compound  symmetry  system  method  remark  result  lab value
Cd4TeSe3  P-43m  on the lattice of Hg4TeSe3  PBEsol+D3  -  VRH Poisson's ratio 0.390; vL (polycrystal) 3.396 km s⁻¹; isotropic aggregate VS 1.444 km s⁻¹; Debye temperature from elastic constants 157.3 K  -
AuSO3  P21/m  -  PBE+D3(BJ)  doubtful  lattice parameter β (conventional cell) 92.48 deg  -
MgCdZnSe3  P3m1  -  HSE06@PBE  -  calculated E_gap 1.87 eV  -
cubic Co4TaW  F-43m, No. 216  FM spin arrangement  DFT (PBE)  -  DOS near EF (about ±0.2 eV) 1.629 states/eV per atom; spin polarisation in the vicinity of the Fermi level -17.32 %; maximum spin magnetic moment on a single atom 0.322 μ_B  -
orthorhombic ordered Sn0.25Ge0.25Si0.5O2  Cmm2, No. 35  uniaxially strained by +2.4% along [100]  HSE06@PBE  -  calculated lowest direct bandgap 4.213 eV  -
trigonal NbS2Se6W3  P3m1, No. 156  (0001) plane strained biaxially by +2.4%  GFN1-xTB (tight binding)  -  DOS near EF (about ±0.4 eV) 0.327 states/eV per atom; E_strain 11.53 meV/atom; average of the two in-plane principal stresses (tension taken as positive) 4.100 GPa  -
AuZn3B  P6/mmm  at 6 GPa  DFT (PBE)  -  a-axis length 5.188 angstrom; cell length c 5.721 angstrom; volumetric mass density 10.06 g/cm^3; average nearest-neighbor distance ⟨dNN⟩ 2.314 angstrom; average first-shell bond length around the Au site 2.958 angstrom  -
hexagonal MoN3W2  P-62c, No. 190  (11-20) plane strained biaxially by -1%  DFT (PBEsol)  -  average volume per atom 9.9 A^3/atom  -
orthorhombic O9STe2  Cmmm, No. 65  -  SevenNet-0 (machine-learned potential)  -  Hill shear modulus 97.50 GPa; Young's modulus E in the Hill approximation 228.0 GPa; VRH Poisson's ratio 0.169; vL (polycrystal) 7.430 km s⁻¹; isotropic aggregate VS 4.688 km s⁻¹; Debye temperature from elastic constants 645.8 K  -
rhombohedral ordered In0.6Ga0.4P0.4As0.6  R3m, No. 160  (0001) plane strained biaxially by +0.5%  SevenNet-0 (machine-learned potential)  -  average volume per atom 26.1 A^3/atom  -
monoclinic Ca4NbS8Sb  C2/m, No. 12  -  r2SCAN meta-GGA  -  average volume per atom 24.5 A^3/atom  -
L12 MnPt3  -  -  DFT (PBE)  -  DOS near EF (about ±0.2 eV) 0.762 states/eV per atom; average electron speed at the Fermi level 4.127 10⁵ m/s; spin polarisation in the vicinity of the Fermi level 23.15 %; maximum spin magnetic moment on a single atom 3.701 μ_B  ordered moment = 3.6 μB (Cu3Au type, for Mn, 77 K, neutron diffraction and magnetization)
hexagonal ordered Mo0.5W0.5SSe  P-6m2, No. 187  (0001) plane strained biaxially by -0.75%  GW (G₀W₀@PBE)  doubtful  calculated lowest direct bandgap 2.342 eV  Mo0.5W0.5SSe (alloy, P63/mmc): optical gap = 1.74 eV (nanostructure, UV-Vis absorbance)
tetragonal Co3FeNi3Pt  P4mm, No. 99  -  PET-OMat-S (machine-learned potential)  -  average volume per atom 11.6 A^3/atom  -
O3-CoLiO2  -  -  PET-OMat-S (machine-learned potential)  -  average volume per atom 8.1 A^3/atom  volume = 8.06 Å³/atom (diffraction)
KLaTiO4  P4/nmm  +0.8% biaxial strain in the (001) plane  r2SCAN meta-GGA  -  lattice strain Δd/d0 of the (001) planes -0.889 %  -
Al2Cu  P-3m1  +4.5% biaxial strain in the (11-20) plane, other dimensions held  WC  -  DOS near EF (about ±0.2 eV) 0.264 states/eV per atom; average electron speed at the Fermi level 10.31 10⁵ m/s  -
monoclinic AlB5P6  Cm, No. 8  -  DFT (PBE)  -  average volume per atom 13.1 A^3/atom  -
orthorhombic CsF5NiPt  Imma, No. 74  -  PBE+U  -  maximum spin magnetic moment on a single atom 1.830 μ_B  -
orthorhombic ordered Mg0.75Zn0.25O  Cmmm, No. 65  uniaxially strained by -2.4% along [010]  rigid-ion Morse (force field)  -  lowest zone-center optical phonon frequency (negative if imaginary) 159.2 cm-1  -
trigonal ordered MoS0.5Se1.5  P3m1, No. 156  (0001) plane strained biaxially by +2%  HSE06@PBE  -  calculated lowest direct bandgap 1.467 eV  -
orthorhombic ordered YRe2Si0.5Ge0.5C  Amm2, No. 38  (001) plane strained biaxially by +0.8%  DFT (PBE)  -  longest Y bond length in the first coordination shell 3.404 angstrom; lattice strain Δd/d0 of the (001) planes -0.664 %  -
trigonal N2SnZn  P3m1, No. 156  -  mBJ  -  calculated E_gap 0.00 eV  -
Na4RuIrO6  C2  +1.5% uniaxial strain along [100]  LAK  -  maximum spin magnetic moment on a single atom 1.735 μ_B  -